Simulation summary

With DFT-r2SCAN, we obtain for PdGdRbO3 (C2/m, #12) a formation enthalpy of -2.15 eV/atom.

Calculations on Be2SrN2 (I4/mcm, #140) with r2SCAN+rVV10 yield a volume per atom of 11.8 Å^3/atom. As measured, it has a volume of 11.93 Å³/atom (diffraction).

Calculations on BeNd2Sb4 (P-4m2, #115) with r2SCAN+rVV10 yield a B0 of 69 GPa.

Calculations on Nb6Mo5Os (Immm) with DFT-r2SCAN yield a shear modulus G of 98 GPa and a Young's modulus of elasticity of 259 GPa.

Calculations on the (10-12) surface of KHg(NO3)Cl2 (P63/mmc) (atoms: as cut) with r2SCAN+rVV10 yield a semi-local DFT ionization potential (IP) of 7.54 eV and an E_vac − E_CBM (semilocal DFT) of 3.69 eV.

Calculations on Al16Rh7Ti6 (Fm-3m, #225) with DFT-r2SCAN yield a volume per atom of 15.1 Å^3/atom.

With HSE06 with spin-orbit coupling, we obtain for 2H-carborundum a HSE06 lowest direct band gap minus fundamental band gap, both including spin–orbit coupling of 1.94 eV.

Calculations on Ta15Zn32SbO72 (P3, #143) with DFT-r2SCAN yield a formation enthalpy of -2.25 eV/atom.

With r2SCAN, against HSE06's band edges, we obtain for an In atom occupying a Ni lattice site (In_{Ni}) in NiMg6O8 (Fm-3m, #225) an acceptor ionization energy of 1.37 eV, a deepest defect energy level (above the VBM or below the CBM, whichever is closer) of 1.37 eV, a photon energy ħω_max at the maximum of the defect emission band of 1.31 eV and a classical barrier for nonradiative carrier capture of 0.84 eV.

With DFT-r2SCAN, we obtain for a (310)-oriented V5GeSi2 surface (I4/mcm, #140) a work function φ of 4.31 eV.

Calculations on PbCs2O2 (P-1, #2) with DFT-r2SCAN yield a volume per atom of 28.9 Å^3/atom.

With DFT-r2SCAN, we obtain for alpha-Bi2O5Se (Aem2, #39) a volume per atom of 16.2 Å^3/atom. When it is measured, the volume is 15.91 Å³/atom (293 K, diffraction).